Zr6CN5 (P-3m1), neutral Zr vacancy defect (Vac_Zr) (site 3 of 3), 36 atoms per supercell by r²SCAN -> average nearest-neighbor outward relaxation at the defect site 0.097 angstrom, maximum atomic displacement in the host lattice 0.105 angstrom
Zr3PtS4Te4 (Pm), Cl atom occupying a S lattice site (Cl_S) (site 1 of 4), substitution level 1/8 by r2SCAN+D3(BJ) -> energy of substitution -0.4 eV
Ga2AlPAs2 (P3m1), (11-20) facet, 4.0 Å thick film by PBE -> valence band maximum below the vacuum level 5.5 eV
BaScO2I (Cmcm), (100) surface, 12.1 Å film by HSEsol -> calculated smallest valence-to-conduction band gap at the same k-point 3.037 eV
Mn2FeGe (Ama2) by LDA -> density of states within about 0.2 eV of the Fermi energy 0.884 states/eV per atom, degree of spin polarisation around EF 17.98 %, maximum site-projected spin moment 2.025 μ_B
NiFe (Pmma), (001) surface, 17.2 Å film by PBEsol -> specific surface energy 2.4 J m⁻²
CoCuAl2 (Pmn21), (100) facet, 4.1 Å thick film by PBEsol -> specific surface energy 1.6 J m⁻²
SnGe (P63/mmc), (11-20) facet, 6.2 Å thick film by PET-OMAD-S (machine-learned potential) -> specific surface energy 0.6 J m⁻²
ZrNb2TaSi8 (C222), neutral Si vacancy (next to 3 Nb, 9 Si and 2 Zr), 36-atom cell, from the pure elements by MACE-MPA-0 (machine-learned potential) -> E_f 1.6 eV
TaWS4 (P-6m2), As atom occupying a S lattice site (As_S) (next to 3 Ta), substitution level 1/16 by PBE+D3(BJ) -> density of states within about 0.4 eV of the Fermi energy 0.364 states/eV per atom
gold (Au) (Fm-3m) by rev-vdW-DF2 -> volume 18 Å3/atom [measured: volume = 16.88 Å³/atom (293 K, diffraction)]
Zr10Al6O (P-31m), neutral Al-on-Zr antisite (site 3 of 3), 34-atom cell, from the pure elements by MACE-MPA-0 (machine-learned potential) -> E_f 0.0 eV
SnSi3Ge4 (Cm) by PBE -> calculated energy gap 0.2 eV
NbS2, neutral Nb vacancy in a sheet, 36-atom cell by optB88-vdW -> density of states within about 0.4 eV of the Fermi energy 0.623 states/eV per atom
MoTe2 (P21/m), sheet, 2 layers by r2SCAN+rVV10 -> work function Φ 4.7 eV [measured: MoTe2 (1T' (monoclinic), P21/m): work function = 4.5 eV (film, UPS)]
NbMoS2Se2 (P-6m2), neutral Nb-on-Mo antisite defect (Nb_Mo), 24 atoms per supercell by r²SCAN (remark: doubtful) -> density of states within about 0.4 eV of the Fermi energy 0.490 states/eV per atom